First-principles data

Task: estimate the Stillinger-Weber (force field) result for Cd2Zn3S5 in R3m.
Answer: volume 22 Å³/atom

Task: estimate the MACE-MPA-0 (machine-learned potential) result for BAlSb2 in R3m (+1% biaxial strain in the (0001) plane).
Answer: volume 24 Å³/atom

When TiPbO3 (P4mm) is measured, the volume is 12.63 Å³/atom (diffraction).
Q: What does GGA-PBE give for tetragonal perovskite TiPbO₃?
A: The volume is 14 Å³/atom.

Task: estimate the BLYP result for Hf₄ZrN₅ in #166.
Answer: volume 12 Å³/atom

Q: What does PET-OMAD-S (machine-learned potential) give for AlRuLa₂O₆ in #123 (at 3 GPa)?
A: The volume is 11 Å³/atom.

Task: estimate the GGA-PBEsol result for AlGaO₃ in #221.
Answer: volume 10 Å³/atom

In the lab, Au (Fm-3m) shows a volume of 16.96 Å³/atom (diffraction).
Task: estimate the rSCAN result for face-centered cubic Au.
Answer: volume 18 Å³/atom

Q: What does GGA-PBEsol give for SnIn₂AgAu₄ in #25?
A: The volume is 20 Å³/atom.